Computed values

Crystal, Symmetry, Case, Method, Remark, Result, lab value
AlMoN₂, P3̄m1, -, PET-OMat-S (machine-learned potential), -, "elastic stiffness constant C44 200.1 GPa; VRH Poisson's ratio 0.220; speed of sound (longitudinal, polycrystalline) 9.082 km s⁻¹; polycrystalline transverse sound velocity 5.442 km s⁻¹; Debye characteristic temperature from elastic data 852.0 K", -
InTaO2, R-3m, -, PBEsol, -, formation energy from the elements -1.71 eV per atom, -
Al₅Ga₂N₇, R3m, -, LDA, -, harmonic average of the effective mass of holes over crystal directions 0.800 m_0, -
In₂Ga₅As₇, P1, "(100) biaxial strain, ε = -2.4%", PBE, doubtful: it relaxed to a cell whose proportions differ from the given one's by over 8%, "E_strain 11.38 meV per atom; average in-plane normal stress (+ tensile, − compressive) -3.002 GPa", -
wurtzite LiBr, -, -, PBEsol, -, crystal density 2.943 g/cc; average nearest-neighbour interatomic distance 2.514 angstrom; unit-cell edge length a 4.136 angstrom; lattice parameter c 6.616 angstrom; closest interatomic contact involving lithium 2.514 angstrom, "LiBr (NaCl structure, Fm-3m): density 3.464 g/cm³"
CdHg3Se2Te2, Pm, -, MACE-MPA-0 (machine-learned potential), -, mean atomic volume 33.9 Å³ per atom, -
La3Si2, P4/mbm, -2.4% biaxial strain in the (001) plane, LDA, -, mean atomic volume 25.4 Å³ per atom, -
W₂Se₃Te, P2₁/m, -, PET-OMat-S+D3(BJ) (machine-learned potential), -, bulk modulus K 52 GPa, -
Ga₄PSb₂As, Pm, -, MACE-MPA-0 (machine-learned potential), -, Debye characteristic temperature from elastic data 271.5 K, -
BSb, P6₃/mmc, -, HSE06, -, calculated band gap 0.00 eV, -
GePb4C, P3m1, -, PBEsol, -, density of states within about 0.2 eV of the Fermi energy 0.420 states/eV per atom, -
CrFeBP, Pmn21, -, r2SCAN, -, density of states within about 0.2 eV of the Fermi energy 0.470 states/eV per atom; spin polarization P close to the Fermi level 5.25 %; maximum spin magnetic moment on a single atom 1.567 μ_B, -
W₂Al₅N₇, P6̄m2, -, PBEsol, -, mean atomic volume 9.3 Å³ per atom, -
Cu2TiWO6, R-3, on the lattice of Cu2ZrWO6, PBEsol, -, average nearest-neighbour interatomic distance 1.985 angstrom; average distance from the Ti site to its 6 nearest neighbors 2.036 angstrom, -
InAl₂As₂Sb, Imm2, -3% uniaxial strain parallel to [001], r²SCAN+D3(BJ), -, calculated band gap 0.99 eV, -
MoSSe, P6̄m2, -1% uniaxial strain parallel to [0001], SevenNet-l3i5+D3(BJ) (machine-learned potential), without LO-TO splitting, highest phonon wavenumber at q = 0 (without LO–TO splitting) 459 cm-1, "MoSSe (Janus 2H-type monolayer, P3m1): highest zone-centre phonon 444 cm⁻¹ (monolayer, 10 K, Raman)"
AgInAsCl, P3m1, -, r2SCAN, without LO-TO splitting, highest phonon wavenumber at q = 0 (without LO–TO splitting) 236 cm-1, -
Co3NiCu4, C2, +0.5% biaxial strain in the (100) plane, PBEsol, -, net spin moment 0.63 μ_B/atom, -
ZrHfP₂Cl₂, -, 2D form, HSE06, doubtful, IP 7.23 eV, -
SmRuSi, P4/nmm, "(001) biaxial strain, ε = +2.4%", MACE-MPA-0 (machine-learned potential), -, "E_strain 14.87 meV per atom; average in-plane normal stress (+ tensile, − compressive) 4.890 GPa", -
RbBr, Pm-3m, -2% biaxial strain in the (001) plane, PBEsol+D3(BJ), -, εs 6.2, unstrained RbBr (Fm-3m): static permittivity 4.884 (300 K)
BiSc₃Se₂Te₄, R3m, -, rev-vdW-DF2, -, formation energy from the elements -1.08 eV per atom, -
SrHfO3, P4/mbm, "-4.5% biaxial strain in the (110) plane, other dimensions held", PET-OMAD-S (machine-learned potential), -, lowest ω_opt(Γ) (< 0 if imaginary) -91.81 cm-1, -
NaAs, P4/mmm, -, PW91, -, density of states within about 0.2 eV of the Fermi energy 0.294 states/eV per atom; mean Fermi speed 11.03 10⁵ m/s, -
LaIr₂, Fd3̄m, -4.5% biaxial (001) strain at constant perpendicular cell length, PBE, -, "E_strain 109.0 meV per atom; average in-plane normal stress (+ tensile, − compressive) -22.29 GPa", -
Hf₃Zr₃AlSn, R3̄, -, PBEsol, -, density of states within about 0.4 eV of the Fermi energy 1.129 states/eV per atom, -
BaScMnO₄, Pnma, -, PBE+U, -, mean atomic volume 17.7 Å³ per atom, -
γ-CuBr, -, -, MACE-MPA-0 (machine-learned potential), -, mean atomic volume 23.7 Å³ per atom, volume 23.03 Å³/atom (diffraction)
1T-VCl2, P-3m1, -, PBE+D3(BJ), not the ground state, elastic stiffness constant C44 7.95 GPa; maximum spin magnetic moment on a single atom 2.633 μ_B; VRH Poisson's ratio 0.265, -
Ba2LaTaO6, R-3, -, PBE, -, mean atomic volume 16.6 Å³ per atom, -
Ti₂PdCu, Pmm2, -, MACE-MPA-0 (machine-learned potential), -, mean atomic volume 15.0 Å³ per atom, -
BiO₂, P4₂/mnm, relaxed from Imma, r2SCAN, -, formation energy from the elements -1.04 eV per atom, -